DFT results

| Formula | Symmetry | Case | measured | Method | Remark | Result |
|---|---|---|---|---|---|---|
| scheelite-type BaWO4 | I41/a | - | - | GGA-PBEsol | - | c44 26.74 GPa; Poisson's ratio (Voigt–Reuss–Hill average) 0.325; polycrystalline longitudinal elastic wave velocity vl 3.863 km/s; vt (polycrystal) 1.969 km/s; Debye characteristic temperature from elastic data 258.2 K |
| A15 Cr₃Si | - | (111) in-plane biaxial strain of -3% | unstrained Cr3Si (A15, Pm-3n): band gap 0 eV (metallic, no gap) | OFR2 | - | calculated band-gap energy 0.00 eV |
| HP3-SiS₂ | - | - | volume 21.34 Å³/atom (diffraction) | GGA-PBEsol | - | volume per atom 21.7 A^3/atom |
| stannite Cu₂CdGeTe₄ | - | +1.6% axial strain along [001] at fixed cross-section | - | r²SCAN | - | ΔE vs. the undeformed cell 1.541 meV/atom; uniaxial stress (tension positive) 1.067 GPa |
| Mg-La-Au-Zn compound MgLaAu₂Zn₂ | #164 | - | - | SevenNet-0 (machine-learned potential) | - | Hill shear modulus 14.80 GPa; polycrystalline Young's modulus (Hill) 41.48 GPa; c11 114.3 GPa; c12 79.88 GPa; c13 48.63 GPa; c33 78.07 GPa |
| tetradymite-type Bi2Te2Se | R-3m | +5.4% shear strain between [11-20] and [1-100] | - | PET-MAD-S 1.6+D3(BJ) (machine-learned potential) | - | ΔE vs. the undeformed cell 6.526 meV/atom; shearing stress 1.182 GPa |
| β-Bi₂Ti₄O₁₁ | - | (001) in-plane biaxial strain of -2% | - | r²SCAN | without LO-TO splitting | ω_max(Γ) 907 cm⁻¹ |
| Ir-Ni compound Ir₅Ni | #123 | (110) in-plane biaxial strain of +1% | - | HSE | - | density of states within about 0.2 eV of the Fermi energy 0.678 states/eV per atom; ΔE vs. the undeformed cell 5.424 meV/atom; average in-plane normal stress (+ tensile, − compressive) 6.216 GPa |
| strontium lanthanum gold phosphide (SrLaAu₂P₂) | #164 | - | - | DFT-LDA | - | ΔHf -1.03 eV atom⁻¹ |
| platinum silicide (PtSi₂) | #58 | - | - | DFT-LDA | - | density of states within about 0.2 eV of the Fermi energy 0.343 states/eV per atom |
| Ga₂SSe₂ | #44 | (001) in-plane biaxial strain of -1% | - | DFT-LDA | - | volume per atom 22.5 A^3/atom |
| ZrSn₂S₄Se₂ | #156 | at 4 GPa | - | HSE06+D3(BJ) | without LO-TO splitting | ω_max(Γ) 381 cm⁻¹ |
| Mg2Cd3S3Se2 | R3m | - | - | BLYP | without LO-TO splitting | ω_max(Γ) 346 cm⁻¹ |
| BaPdCdGa | R3m | - | - | vdW-DF3-opt2 | - | density of states within about 0.2 eV of the Fermi energy 0.647 states/eV per atom; average Fermi velocity 4.565 10⁵ m/s |
| Ga2NP | R3m | - | - | GGA-PBEsol | - | volume per atom 15.5 A^3/atom |
| Ta2V3Al | R-3m | - | - | HSE | - | calculated band-gap energy 0.00 eV |
| Hf₄AuSiC₂ | #187 | using the Ta₄AuSiC₂ cell parameters | - | HSE | - | calculated band-gap energy 0.00 eV |
| W-Ru-Ag compound WRu₂Ag | #63 | - | - | r²SCAN+SOC | - | density of states within about 0.2 eV of the Fermi energy 0.958 states/eV per atom |
| Al3N2P | I-4m2 | - | - | PET-MAD-S 1.6 (machine-learned potential) | - | lowest zone-center optical phonon frequency (negative if imaginary) 198.8 cm⁻¹ |
| titanium gold indium carbide (Ti₄AuInC₂) | #187 | - | - | r²SCAN | - | ΔHf -0.79 eV atom⁻¹ |
| Mg₄SeTe₃ | #160 | - | - | GGA-PBEsol | doubtful | Tr(κL)/3 at room temperature 6.407 W m-1 K-1; orientation-averaged phonon thermal conductivity at room temperature for isotopically pure material 6.609 W m-1 K-1 |
| BaVSbO₆ | #149 | - | - | PET-OMAD-S (machine-learned potential) | - | lowest zone-center optical phonon frequency (negative if imaginary) 63.14 cm⁻¹ |
| B₂NP | #156 | (112̄0) in-plane biaxial strain of +1.5% | - | GFN1-xTB (tight binding) | - | ΔE vs. the undeformed cell 6.936 meV/atom; average in-plane normal stress (+ tensile, − compressive) 7.976 GPa |
| rubidium calcium thorium sulfide (Rb₂CaThS₄) | #10 | - | - | DD-r²SCANH+SOC | - | calculated band-gap energy 4.12 eV |